First-principles data

CdSiP2 [I-42d] (-0.75% biaxial strain in the (001) plane) was studied in DFT-HSE06, where its volume equals 21.1 Å3/atom.
Sn6Ge5Si [P3m1] (-0.8% biaxial strain in the (0001) plane) was studied in DFT-PBEsol, where its volume equals 28.0 Å3/atom.
Within r²SCAN+rVV10, NaPb$_{2}$F$_{5}$ [I4/mmm] is found to have a volume of 16.3 Å3/atom.
Within WC, Nb2WHfO8 [Cmmm] is found to have a volume of 11.8 Å3/atom.
B1 cadmium sulphide was studied in mBEEF, where its volume equals 20.7 Å3/atom. Experiment gives CdS (F-43m) a volume of 24.81 Å³/atom (diffraction).
Within DFT-PBEsol, GdPd$_{2}$Si$_{2}$ [I4/mmm] (-1.5% [001] uniaxial strain) is found to have a volume of 16.8 Å3/atom.
TaTiNbW$_{4}$Cr [R$\bar{3}$m] (R$\bar{3}$m ordering, 100% unlike pairs) was studied in DFT-r2SCAN, where its volume equals 15.8 Å3/atom.
Within DFT-HSE06, ordered K$_{2}$LiAl$_{0.5}$Ga$_{0.5}$P$_{2}$ [I222] (biaxial ε$_{∥}$ = -0.75%, (001) plane) is found to have a volume of 22.9 Å3/atom.
Within r²SCAN+rVV10, RhMnNi$_{2}$Se$_{8}$ [C2/m] (at 4 GPa) (remark: not the ground state) is found to have a volume of 17.9 Å3/atom.
Within AM05, Fe$_{3}$NiN$_{4}$ [P$\bar{4}$3m] is found to have a volume of 9.3 Å3/atom.
Within WC, gamma′-tetracobalt nitride (at 8 GPa) is found to have a volume of 9.7 Å3/atom.
Within r²SCAN+D3(BJ), carbon oxysulfide (COS) [R3m] (at 3 GPa) is found to have a volume of 16.8 Å3/atom.
Within DFT-PBEsol, Ba$_{5}$Ga$_{5}$Sn [P$\bar{6}$m2] (biaxial ε$_{∥}$ = +1.2%, (0001) plane) is found to have a volume of 30.2 Å3/atom.
CN$_{6}$O [Pnma] (biaxial ε$_{∥}$ = +1.5%, (001) plane) was studied in r²SCAN+D3(BJ) (remark: doubtful: the pseudopotential, basis or grid may have caused an error), where its volume equals 13.1 Å3/atom. As measured, unstrained CN6O (Pnma) has a volume of 13.58 Å³/atom (150 K, diffraction).
Within PET-MAD-S 1.6+D3(BJ) (machine-learned potential), Sr$_{2}$SnF$_{8}$ [C2/m] is found to have a volume of 15.7 Å3/atom.
Within DFT-r2SCAN, Pd$_{9}$Ni$_{2}$Au [P4/mmm] (at 3 GPa) (remark: doubtful) is found to have a volume of 14.4 Å3/atom.
Within DFT-r2SCAN, calcite-type indium orthoborate (-1% [1$\bar{1}$00] uniaxial strain) is found to have a volume of 10.5 Å3/atom. Measurements on unstrained InBO3 (R-3c) find a volume of 10.36 Å³/atom (296 K, diffraction).
Within MACE-MPA-0 (machine-learned potential), TiAg2Al4 [R-3m] is found to have a volume of 17.3 Å3/atom.
In$_{5}$Te$_{6}$ [C2/m] (biaxial ε$_{∥}$ = -4.5%, (010) plane) was studied in DFT-PBEsol, where its volume equals 28.4 Å3/atom.
Within SevenNet-l3i5 (machine-learned potential), Nb$_{2}$SiC [P6$_{3}$/mmc] is found to have a volume of 14.2 Å3/atom.
LiAg2 [Fd-3m] was studied in DFT-r2SCAN, where its volume equals 19.3 Å3/atom.
Si$_{2}$H$_{7}$NS [Cc] (biaxial ε$_{∥}$ = +1.5%, (001) plane) was studied in r²SCAN+rVV10, where its volume equals 12.2 Å3/atom.
Ga$_{8}$N$_{4}$P$_{2}$SbAs [Cm] was studied in DFT-r2SCAN, where its volume equals 16.7 Å3/atom.
Within GFN1-xTB (tight binding), Pb$_{4}$CdSe$_{5}$ [Immm] is found to have a volume of 26.3 Å3/atom.
ScHf$_{2}$VC$_{4}$ [P2/m] was studied in DFT-r2SCAN, where its volume equals 11.5 Å3/atom.
Sr$_{4}$Sb$_{2}$O [I4mm] was studied in AM05, where its volume equals 30.1 Å3/atom.
Within DFT-PBEsol, Co2C [Pnnm] is found to have a volume of 8.8 Å3/atom. Measurements on it find a volume of 9.38 Å³/atom (diffraction).
In$_{2}$B$_{3}$NSb$_{4}$ [R3m] was studied in MACE-MPA-0 (machine-learned potential), where its volume equals 20.2 Å3/atom.
LaSi$_{4}$C$_{4}$ [P$\bar{6}$m2] was studied in N12, where its volume equals 17.8 Å3/atom.
Within rev-vdW-DF2, Mg$_{2}$In$_{2}$S$_{3}$Te$_{2}$ [P$\bar{3}$m1] is found to have a volume of 26.3 Å3/atom.
Within DFT-r2SCAN, La$_{2}$AsN [P4/mmm] (-1.2% [110] uniaxial strain) is found to have a volume of 24.5 Å3/atom.
MgFePd$_{6}$ [P4/mmm] (biaxial ε$_{∥}$ = +1%, (001) plane) was studied in PET-OMat-S (machine-learned potential), where its volume equals 15.2 Å3/atom.